Ba2SrSi6N2O12 (P3) / r²SCAN / theoretical band gap 5.3 eV
PbCd4Se5 (Imm2), under biaxial strain of -0.75% in the (010) plane / HSE06@PBE / theoretical band gap 1.7 eV
KSbV2O8 (R-3), lattice parameters set to KSbP2O8 values / GGA-PBE / mean distance to the nearest neighbour 1.833 Å / mean distance from the V site to its 4 nearest neighbours 1.722 Å
Hg2TeS (P-4m2), lattice parameters set to Cd2TeS values / PBE0 / theoretical band gap 0.6 eV
ZrNb3O8 (C222), lattice parameters set to ZrTi3O8 values / GGA-PBEsol / theoretical band gap 0.0 eV
Ni4GeSi3 (Pm) / PET-OMat-S (machine-learned potential) / volume 12 Å³/atom
YSn3 (Fm-3m), external pressure of 3 GPa / RPBE (remark: doubtful) / mean Fermi velocity 6.150 10⁵ m/s
Y3MnB7 (Cmcm) / CHGNet 0.3.0 (machine-learned potential) / volume 11 Å³/atom
hcp Ir (P63/mmc) / MEAM (force field) (remark: without LO-TO splitting) / highest zone-center phonon frequency 275 cm-1
LiInS2 (Pna21), +2.25% shear strain between [100] and [010] / MACE-MPA-0 (machine-learned potential) (remark: without LO-TO splitting) / highest zone-center phonon frequency 371 cm-1; vs experiment: unstrained LiInS2 (Pna21): highest zone-centre phonon 400.4 cm⁻¹ (single crystal, polarized infrared reflectivity fit)
H2CdSiO4 (Pm) / GGA-PBE / hole mass (harmonic mean over directions) 1.266 m_e
SiO2 (I4_1/amd) / GGA-PBEsol / lowest optical phonon at the zone centre (negative if imaginary) 337.3 cm⁻¹ / mean electronic relative permittivity 3.256; vs experiment: SiO2 (amorphous): electronic permittivity 2.098 (extrapolated from visible refractive index, refractive index dispersion)
MoReSn2S8 (Pmm2), -0.5% uniaxial deformation along [001] / rev-vdW-DF2 / longest distance from Re to its first shell of neighbours 2.412 Å / mean transverse strain 0.094 %
ScB3N4 (P-43m) / GGA-PBEsol / formation energy -0.8 eV/atom
Ca4Nb2O9 (P-3m1) / r²SCAN / formation energy -3.1 eV/atom
Cu3Ag3Sn2 (Pmm2) / MACE-MPA-0 (machine-learned potential) / bulk modulus 79 GPa